DFT results

We ran MACE-MPA-0 (machine-learned potential) on ordered Mg0.5Zn0.5O [Pmmm, #47] and found that its volume is 9.9 Å³ per atom.
In the lab, AlN (P63mc) shows a volume of 10.43 Å³/atom (diffraction). When cubic aluminium nitride [F-43m, #216] is calculated with PBE, the volume is 10.7 Å³ per atom.
We ran MACE-MPA-0 (machine-learned potential) on AlNO4 [P21, #4] and found that its volume is 11.7 Å³ per atom.
When ordered Ge0.5Sn0.5TiO4 [R3m, #160] is calculated with rigid-ion Morse (force field), the volume is 23.9 Å³ per atom.
We ran SevenNet-l3i5 (machine-learned potential) on Y2ScInN4 [C2/m] and found that its volume is 13.5 Å³ per atom.
When C (P63/mmc) is measured, the volume is 8.82 Å³/atom (diffraction). We ran LDA on 2H graphite (carbon) (remark: doubtful: the pseudopotential, basis or grid may have caused an error) and found that its volume is 8.3 Å³ per atom.
When WGeSi [C2/m, #12] is calculated with PBEsol, the volume is 14.2 Å³ per atom.
We ran PBEsol on PdNiGe2 [Pmn21, #31] and found that its volume is 14.6 Å³ per atom.
When ordered Sb2Se1.5Te1.5 [P2/m, #10] is calculated with LDA, the volume is 28.5 Å³ per atom.
Experimentally, SrSe (Fm-3m) has a volume of 30.23 Å³/atom (diffraction). When rock-salt strontium monoselenide is calculated with LDA, the volume is 28.8 Å³ per atom.
We ran PBE+D3(BJ) on ordered HfSnSe1.5S2.5 [Cm, #8] and found that its volume is 23.4 Å³ per atom.
When BaFCl (P4/nmm) is measured, the volume is 23.56 Å³/atom (diffraction). When matlockite-type BaFCl is calculated with PBE, the volume is 24.2 Å³ per atom.